Calculations on the bcc In(001) surface (film 5.7 angstroms in thickness) with DFT-r2SCAN yield a vacuum work function of 4.2 eV. Experiment gives In (I4/mmm) a work function of 4.12 eV. With PBE+D3(BJ), we obtain for a sheet of orthorhombic WNbSe4 [Pmn21, No. 31] (1 layer thick) a vacuum work function of 5.4 eV. Calculations on a sheet of WHfSe4 [Cm] (2 layers) with DFT (LDA) yield a vacuum work function of 5.8 eV. With DFT-r2SCAN, we obtain for the fcc Cu(001) surface (film 7.1 angstroms in thickness) a vacuum work function of 4.6 eV. When it is measured, the work function is 4.6 eV (single crystal, (001) face). Calculations on the cubic Cr(001) surface [Im-3m, No. 229] (film 7.0 angstroms in thickness) with DFT-r2SCAN (remark: doubtful) yield a vacuum work function of 4.1 eV. In experiments on Cr (Im-3m), the work function is 4.45 eV (approximate, photoelectric threshold). With DFT-PBE, we obtain for a (100) film of ZrTiSi2 (about 7 Å thick (on the ordered crystal's own axes), with Ta for the outermost Ti) a vacuum work function of 4.0 eV. Calculations on the (110) surface of CrCo2Si [Fm-3m] (3.9 Å film) with optB88-vdW yield a vacuum work function of 4.6 eV. Calculations on a (001) film of HfC (about 12 Å thick, with Nb for the outermost Hf) with DFT-PBE yield a vacuum work function of 3.7 eV. With DFT (LDA), we obtain for a sheet of monoclinic VTiSe2Te2 [Pm, No. 6] (1 layer thick) (remark: doubtful) a vacuum work function of 4.8 eV. Calculations on the hexagonal close-packed Al(0001) surface (film 7.0 angstroms in thickness) with DFT-PBE yield a vacuum work function of 3.9 eV. In the lab, Al (phase not stated) shows a work function of 4.28 eV (polycrystal or average over low-index faces). Calculations on a (001) film of TiSi2 (film thickness ~11 Å) with DFT-PBE yield a vacuum work function of 3.7 eV. Calculations on the (11-20) surface of Co2NiSi6 [P-3m1] (7.5 Å film) with DFT-r2SCAN yield a vacuum work function of 5.1 eV. Calculations on the tetragonal WNbO4(100) surface [P-421m, No. 113] (film 9.9 angstroms in thickness) with DFT-PBEsol yield a vacuum work function of 5.1 eV. Calculations on the (10-10) surface of LaY [P63/mmc] (6.4 Å film) with DFT-PBEsol yield a vacuum work function of 3.2 eV. Calculations on the hcp Pb(0001) surface [P63/mmc, No. 194] (film 14.6 angstroms in thickness) with optB88-vdW yield a vacuum work function of 3.8 eV. As measured, Pb (fcc, Fm-3m) has a work function of 4.25 eV (photoelectric emission). With DFT-PBE, we obtain for the L10 PdNi(110) surface [P4/mmm, No. 123] (film 5.8 angstroms in thickness) a vacuum work function of 4.9 eV. With DFT-PBE, we obtain for the cubic AgAl3(111) surface [Pm-3m, No. 221] (film 4.7 angstroms in thickness) a vacuum work function of 4.2 eV. Calculations on a sheet of monoclinic VHfS4 [P2/m, No. 10] (layer count 4) with PBE+D3(BJ) yield a vacuum work function of 5.8 eV. With DFT-PBE, we obtain for the 1T-IrTe2(10-10) surface (film 6.8 angstroms in thickness) a vacuum work function of 4.6 eV. Experiment gives IrTe2 (P-3m1) a work function of 5.3 eV (single crystal, (001) face, 298 K, photoemission secondary-electron edge). Calculations on the orthorhombic WGeSi(001) surface [Cmcm, No. 63] (film 11.5 angstroms in thickness) with PBEsol+SOC yield a vacuum work function of 4.4 eV. Calculations on the orthorhombic IrNiSi2(100) surface [Pmn21, No. 31] (film 6.9 angstroms in thickness) with DFT (LDA) yield a vacuum work function of 5.1 eV. Calculations on a (101) film of AlTh2 (roughly 11 Å in thickness, outermost Th sites occupied by La) with optB86b-vdW yield a vacuum work function of 3.1 eV. Calculations on the (010) surface of FeNiB2 [Amm2] (4.3 Å film) with DFT-PBEsol yield a vacuum work function of 4.8 eV. With DFT (LDA), we obtain for the hexagonal Ru3W(0001) surface [P63/mmc, No. 194] (film 8.6 angstroms in thickness) a vacuum work function of 4.8 eV.